First-principles data

Experimentally, SnS2 (P-3m1) has a formation enthalpy of -153.6 kJ/mol (298 K).
Q: What does r²SCAN+D3(BJ) give for 2H-SnS2?
A: The formation energy per atom is -0.58 eV/atom.

Q: What does DFT (r2SCAN) give for rhombohedral Mn2Fe3Pt3 (space group R-3m) (remark: not the ground state)?
A: The cell volume per atom is 14.1 Å^3/atom.

Task: estimate the DFT (r2SCAN) result for In4GaAs3Bi2 (space group Imm2).
Answer: formation energy per atom -0.04 eV/atom

Task: estimate the DFT (r2SCAN) result for monoclinic Ge2Bi2S5 (space group Cm).
Answer: average electron effective mass 0.33 m₀

Q: What does DFT (r2SCAN) give for hexagonal PtAs (space group P63/mmc)?
A: The cell volume per atom is 17.8 Å^3/atom.

Task: estimate the rev-vdW-DF2 result for trigonal NbV2Se4Te2 (space group P3m1) (on the lattice of NbMo2Se4Te2).
Answer: average distance from each atom to its closest neighbor 2.608 Å and V-site bond length averaged over the 6 nearest neighbours 2.512 Å

Q: What does PET-MAD-S 1.6 (machine-learned potential) give for monoclinic Ba2Li2HfS5 (space group C2/m)?
A: The G_H is 28.58 GPa, the aggregate Young's modulus Y (VRH) is 71.14 GPa, the polycrystalline Poisson's ratio ν (Hill average) is 0.244, the speed of sound (longitudinal, polycrystalline) is 4.355 km/s, the transverse acoustic velocity v_T in polycrystalline form is 2.533 km/s and the Θ_D (elastic) is 292.6 K.

Q: What does SOGGA give for cubic Fe3As (space group Pm-3n)?
A: The minimum optical phonon frequency ω_min at the Γ point (imaginary modes negative) is 124.8 1/cm.

Q: What does DFT (r2SCAN) give for monoclinic La4IrO7 (space group C2/m)?
A: The formation energy per atom is -3.21 eV/atom.

Task: estimate the r²SCAN-L result for trigonal AlIn2N2P (space group P3m1).
Answer: calculated band gap 0.00 eV

Q: What does PET-OMat-S (machine-learned potential) give for monoclinic Sr3Ca3Pb10 (space group C2)?
A: The minimum optical phonon frequency ω_min at the Γ point (imaginary modes negative) is 24.18 1/cm.

Q: What does DFT (r2SCAN) give for monoclinic Ba2SnTe3 (space group C2/c) (+0.75% biaxial strain in the (001) plane) (remark: doubtful)?
A: The average electron effective mass is 0.32 m₀.

Q: What does BLYP give for cubic ScTiMn4 (space group F-43m) (spins tetrahedral)?
A: The density of states N(E) averaged over approximately E_F ± 0.2 eV is 1.550 states/eV per atom and the max. atomic spin moment m_s is 0.360 μB.

Task: estimate the DSH result for monoclinic Sr2ZrHfO6 (space group C2/m).
Answer: calculated band gap 6.68 eV

Task: estimate the PET-MAD-S 1.6 (machine-learned potential) result for InGa3Sb2As2 (space group P3m1) (+3.6% uniaxial strain along [1-100]).
Answer: energy relative to the unstrained structure 8.179 meV atom⁻¹ and uniaxial normal stress (compression negative) 2.661 GPa

Task: estimate the DFT (r2SCAN) result for Cu2ZnGeSTe3 (space group Cm) (-2.4% biaxial strain in the (001) plane).
Answer: longest Cu bond length in the first coordination shell 2.564 Å and perpendicular strain ε_⊥ along the (001) normal 2.782 %

Q: What does hybrid DFT (HSE06) give for trigonal Ru4PtNi (space group P3m1)?
A: The density of states N(E) averaged over approximately E_F ± 0.2 eV is 0.670 states/eV per atom.

Q: What does rVV10 give for monoclinic C14H18Cu2Cl4N2 (space group C2/m)?
A: The minimum optical phonon frequency ω_min at the Γ point (imaginary modes negative) is -254.9 1/cm.

Task: estimate the MACE-MPA-0 (machine-learned potential) result for orthorhombic FeCo4Ga3 (space group Pmmm).
Answer: B_0 182 GPa

Q: What does B1WC give for BaSn2Te3 (space group P-3m1)?
A: The calculated minimum vertical band gap is 1.192 eV.

Task: estimate the DFT (LDA) result for tetragonal GeSi4 (space group I41/amd).
Answer: Θ_D (elastic) 556.3 K

Q: What does DFT-PBEsol give for triclinic CuAgAl2Te4 (space group P1) (+1% biaxial strain in the (001) plane)?
A: The cell volume per atom is 28.9 Å^3/atom.

Q: What does DFT-PBEsol give for tetragonal MnFeCoNi (space group I-4m2)?
A: The cell volume per atom is 10.3 Å^3/atom.

Task: estimate the MS-PBEl result for tetragonal InAlPAs (space group I41md).
Answer: optical reflectance for 589 nm light 47.52 %, refractive index n (λ = 589 nm) 4.449, Im(ñ) at 589 nm 2.054, refractive index n (λ = 193 nm) 1.173 and Im(ñ) at 193 nm 2.636

Q: What does hybrid DFT (HSE06) give for orthorhombic GaAlPAs (space group Pmm2) (at 6 GPa)?
A: The calculated minimum vertical band gap is 2.078 eV.

Q: What does DFT (r2SCAN) give for cubic Cu7Ge (space group Fm-3m) (remark: doubtful)?
A: The density of states N(E) averaged over approximately E_F ± 0.2 eV is 0.267 states/eV per atom.

Task: estimate the DFT (r2SCAN) result for ScBr3 (space group P63/m).
Answer: stiffness matrix element C33 98.23 GPa, stiffness matrix element C44 4.92 GPa and polycrystalline Poisson's ratio ν (Hill average) 0.217

As measured, C20H24N4O10 (P-1) at ambient pressure has a volume of 9.40 Å³/atom (90 K, diffraction).
Q: What does rVV10 give for triclinic C20H24N4O10 (space group P-1) (at 1.5 GPa) (remark: doubtful: the cell isn't fully relaxed)?
A: The cell volume per atom is 8.5 Å^3/atom.

Q: What does DFT-PBEsol give for tetragonal Zr6In2N (space group P4/mmm) (-1% uniaxial strain along [110])?
A: The calculated band gap is 0.00 eV.

Q: What does N12 give for rhombohedral KSbF6 (space group R-3)?
A: The G_H is 5.30 GPa, the aggregate Young's modulus Y (VRH) is 13.77 GPa, the stiffness matrix element C11 is 20.06 GPa, the stiffness matrix element C12 is 9.62 GPa and the stiffness matrix element C13 is 5.60 GPa.

Task: estimate the hybrid DFT (HSE06) result for hexagonal ZrSi2 (space group P6422).
Answer: density of states N(E) averaged over approximately E_F ± 0.2 eV 0.312 states/eV per atom

Task: estimate the BEEF-vdW result for tetragonal GeSiO4 (space group I41md) (+1.5% biaxial strain in the (001) plane).
Answer: calculated minimum vertical band gap 2.625 eV